- Au5Zn in P-62m: r²SCAN volume per atom 17 A^3/atom
- LiH3O2 in C2/m, +1.5% equibiaxial strain in (001): HSE06+D3 volume per atom 7 A^3/atom; vs experiment: unstrained LiH3O2 (C2/m): volume = 7.59 Å³/atom (diffraction)
- TaW2Al in Fm-3m: r²SCAN volume per atom 16 A^3/atom
- C5FeO5 in C2/c, -1% biaxial strain in the (001) plane: PET-OMat-S+D3(BJ) (machine-learned potential) volume per atom 16 A^3/atom; vs experiment: unstrained C5FeO5 (C2/c): volume = 16.01 Å³/atom (diffraction)
- BaSr5Au4Zn4As8 in C2/m, at 1.5 GPa: SevenNet-0 (machine-learned potential) volume per atom 24 A^3/atom
- CuMn2IO6 in R3: GGA-PBEsol volume per atom 11 A^3/atom
- PbMgSe2 in Pmmn: r2SCAN+rVV10 volume per atom 29 A^3/atom
- InGa6As3Sb4 in R3m: GGA-PBEsol volume per atom 27 A^3/atom
- KOsOBr4 in C2/m, uniaxial [001] strain of -2.4%: vdW-DF-cx volume per atom 24 A^3/atom
- La2Y3PdPt in P-1, +1.5% biaxial strain in the (001) plane: PET-OMat-S (machine-learned potential) volume per atom 29 A^3/atom
- Ba3Co in Cmmm: HSE volume per atom 48 A^3/atom
- Hf3NbO8 in Cmmm: SevenNet-0 (machine-learned potential) volume per atom 11 A^3/atom